CH2ClHgN5 in P21/c | r2SCAN+rVV10 | average volume per atom 12.0 Å³/atom [experimental value: volume 12.29 Å³/atom (296 K, diffraction)]